Calculated properties

When monoclinic Sb2AsTe (C2/m) (+3% shear deformation between [010] and [100]) is calculated with r2SCAN, the near-Fermi-level density of states (DOS, window half-width ≈ 0.4 eV) is 0.542 states/eV per atom, the E(ε) − E(0) is 1.496 meV per atom and the τ_shear is 0.594 GPa.

We ran HSE06 on orthorhombic VCu3 (Pmmn) and found that its isotropic aggregate V_S is 2.712 km/s and its elastic-constant Debye temperature T_D is 394.7 K.

When tetragonal titania (P42/mnm) (at the lattice parameters of SnO2) is calculated with HSEsol, the calculated energy gap is 2.84 eV. When unstrained TiO2 (rutile, P42/mnm) is measured, the band gap is 3.05 eV (approximate).

We ran rSCAN on tetragonal CdCu2I4 (I-42m) and found that its calculated minimum direct energy gap is 1.654 eV.

We ran PBEsol on triclinic Li2HAsS4 (P1) (at the lattice parameters of Li2HPS4) and found that its m_e* is 1.13 m_0.

We ran HSE06+D3 on HfPtSSe3 (Cm) and found that its calculated minimum direct energy gap is 1.788 eV and its median photon energy of the optical transitions is 4.334 eV.

We ran r2SCAN on Ga (R-3m) and found that its density ρ is 5.334 g/cm3, its ⟨d_NN⟩ is 2.520 Å, its unit cell dimension a is 7.004 Å, its c lattice constant is 18.39 Å and its mean first-shell distance ⟨R⟩ for the Ga site is 2.631 Å. Experiment gives Ga (complex, Cmce) a density of 5.91 g/cm³ (298 K).

We ran HSE06 on tetragonal Na2PbSiSe4 (I-42m) (at the lattice parameters of Na2BaSiSe4) and found that its calculated minimum direct energy gap is 2.432 eV.

When orthorhombic MgBeZn2Se4 (Fmm2) is calculated with MACE-MPA-0 (machine-learned potential), the V/N is 22.8 Å³ per atom.

We ran r2SCAN on hexagonal Sc4SnC2Se (P-6m2) and found that its unit cell dimension a is 3.450 Å, its c lattice constant is 13.56 Å, its density ρ is 4.772 g/cm3 and its ⟨d_NN⟩ is 2.485 Å.

When tetragonal LaSc2ZnN (P4/mmm) is calculated with PBEsol+U+D3(BJ), the V/N is 18.8 Å³ per atom.

When tetragonal V5Nb3 (P4/mmm) (at the lattice parameters of V5Mo3) is calculated with OFR2, the near-Fermi-level density of states (DOS, window half-width ≈ 0.2 eV) is 1.504 states/eV per atom.

When tetragonal La2CoNiC (P4/mmm) is calculated with MACE-MPA-0 (machine-learned potential), the E_form is -0.21 eV atom⁻¹.

We ran HSE06 on triclinic Ge3SiC2 (P1) (P = 5 GPa) and found that its near-Fermi-level density of states (DOS, window half-width ≈ 0.2 eV) is 0.032 states/eV per atom.

We ran r2SCAN on tetragonal PZT 75/25 (P4/mmm) (P = 2 GPa) and found that its V/N is 13.7 Å³ per atom.

We ran PBEsol on orthorhombic BaCu2TiS4 (I222) (P = 4.5 GPa) and found that its V/N is 19.7 Å³ per atom.

When tetragonal vanadium monoarsenide (I41md) is calculated with GAM, the calculated energy gap is 0.00 eV. Measurements on VAs (Pnma) find a band gap of 0 eV (metallic, no gap).

We ran SevenNet-0 (machine-learned potential) on trigonal CdHg7S5Se3 (P3m1) and found that its bulk elastic modulus is 46 GPa.

When hexagonal YCo3B2 (P6/mmm) is calculated with r2SCAN, the density ρ is 7.455 g/cm3, the ⟨d_NN⟩ is 2.203 Å, the unit cell dimension a is 5.000 Å, the c lattice constant is 2.956 Å and the average nearest-neighbor distance at the 20-coordinate Y site is 2.904 Å. In experiments on it, a = 5.031, c = 3.036 Å (polycrystal, powder XRD).

When RbCrSe2 (R-3m) (spins parallel) is calculated with TASK, the calculated energy gap is 1.35 eV.

We ran PBEsol on Hf3GeO (Cmcm) (-2.4% uniaxial strain along [100]) and found that its optical reflectivity at a wavelength of 589 nm is 49.12 %, its index of refraction at 589 nm is 3.159, its imaginary part of the refractive index at 589 nm is 2.746, its index of refraction at 193 nm is 1.813 and its imaginary part of the refractive index at 193 nm is 1.865.

We ran PBEsol on cubic Rh7Ag (Fm-3m) ((001) in-plane biaxial strain of +2.4%) and found that its V/N is 14.2 Å³ per atom.

When tetragonal LiNbIrAl (P-42m) ((100) in-plane biaxial strain of +0.8%) is calculated with r2SCAN, the c lattice constant is 6.121 Å, the density ρ is 8.904 g/cm3, the ⟨d_NN⟩ is 2.622 Å, the min. Al–1NN distance is 2.607 Å, the longest Al–X distance (X = first-shell neighbor) is 3.143 Å and the out-of-plane strain ε_⊥ for the (100) orientation is -0.810 %.

We ran r2SCAN on tetragonal Ir3Ni (P4/mmm) (at the lattice parameters of Pt3Ni) and found that its near-Fermi-level density of states (DOS, window half-width ≈ 0.2 eV) is 1.192 states/eV per atom and its avg. Fermi velocity v_F is 3.970 10⁵ m/s.